First-principles data

crystal & space group & case & theory & remark & volume per atom [Å^3/atom] & expt. \\
\hline
tetragonal Ta$_{5}$W & P4/mmm & - & EAM (force field) & - & 18 & - \\
La2Ag6AlGa3 & P-6m2 & - & vdW-DF3-opt1 & - & 20 & - \\
rhombohedral YInS$_{2}$ & R3m & - & GGA-PBEsol & - & 25 & - \\
monoclinic Ag$_{2}$HgSnS$_{2}$Te$_{2}$ & C2 & - & MACE-MPA-0 (machine-learned potential) & - & 30 & - \\
monoclinic MgBi$_{2}$F$_{8}$ & C2/m & - & rVV10 & - & 15 & - \\
tetragonal ScHf$_{2}$Pt$_{3}$ & P4/mmm & - & r2SCAN meta-GGA & - & 18 & - \\
monoclinic Ba$_{6}$Bi$_{2}$SbBr$_{3}$ & C2/m & - & SevenNet-0 (machine-learned potential) & - & 42 & - \\
orthorhombic LuHfNO$_{2}$ & I2$_{1}$2$_{1}$2$_{1}$ & - & HSE06 hybrid DFT & - & 13 & - \\
rhombohedral ordered MgSe$_{0.5}$Te$_{0.5}$ & R-3m & - & DFT-LDA & - & 22 & - \\
tetragonal Cs$_{2}$Ba$_{2}$AsSb & P4mm & at 0.5 GPa & r2SCAN meta-GGA & - & 48 & - \\
tetragonal Nb$_{4}$Mn & I4/m & - & PET-MAD-S 1.6 (machine-learned potential) & - & 17 & - \\
wurtz-stannite MgCu$_{2}$SiSe$_{4}$ & - & - & r2SCAN meta-GGA & - & 22 & volume 21.98 Å³/atom (293 K, diffraction) \\
HfSnS4 & Pnc2 & - & MS-B86bl & - & 23 & - \\
tetragonal Ga$_{2}$SiSe & I-42d & +1% biaxial strain in the (100) plane & GGA-PBEsol & - & 23 & - \\
tetragonal Hf$_{2}$ZrNi$_{4}$Sb$_{4}$ & I-42m & - & HSE06 hybrid DFT & - & 20 & - \\
tetragonal Ta$_{4}$Nb$_{7}$Mo & I4/mmm & - & r2SCAN meta-GGA & - & 18 & - \\
TaNb5Fe2 & I4/mmm & - & GGA-PBEsol & - & 16 & - \\
tetragonal CaPb$_{4}$Se$_{4}$S & I4/m & - & PET-OMat-S (machine-learned potential) & - & 29 & - \\
tetragonal AgLaPt & P4/nmm & - & rVV10 & - & 24 & - \\
orthorhombic InSn & Fddd & - & AM05 & - & 27 & - \\
C40 TaGe$_{2}$ & - & - & r2SCAN meta-GGA & - & 16 & volume 15.79 Å³/atom (diffraction) \\
Y4Te3Se4 & C2/m & - & MACE-MPA-0 (machine-learned potential) & - & 30 & - \\
monoclinic In$_{5}$N$_{2}$PSbAs & Cm & - & GGA-PBEsol & - & 23 & - \\
BSeCl & Amm2 & -1% uniaxial strain along [010] & PET-OMAD-S+D3(BJ) (machine-learned potential) & doubtful: it relaxed to a cell whose proportions differ from the given one's by over 8% & 22 & - \\
orthorhombic Ta$_{2}$NbVS$_{8}$ & Pmm2 & - & r²SCAN+D3(BJ) & - & 19 & - \\
tetragonal CaMgBiH & P4/nmm & - & r2SCAN meta-GGA & - & 22 & - \\
orthorhombic RbSr$_{3}$ZnPAs$_{2}$ & Pmm2 & - & r²SCANh & - & 36 & - \\
Y2Ga2AlSb5 & R3m & - & r²SCAN+D3(BJ) & - & 33 & - \\
orthorhombic Mg$_{3}$Au$_{2}$Cu & Cmmm & - & r²SCAN+rVV10 & - & 17 & - \\
ilmenite-type ZnSiO$_{3}$ & - & -0.75% uniaxial strain along [1-100] & MS1 & - & 9 & unstrained ZnSiO3 (C2/c): volume 11.05 Å³/atom (diffraction) \\
NbAu3 & P4/nmm & - & AM05 & - & 17 & - \\
rhombohedral Ga$_{3}$Al$_{2}$P$_{2}$Sb$_{3}$ & R3m & +0.5% biaxial strain in the (0001) plane & PET-OMAD-S (machine-learned potential) & - & 25 & - \\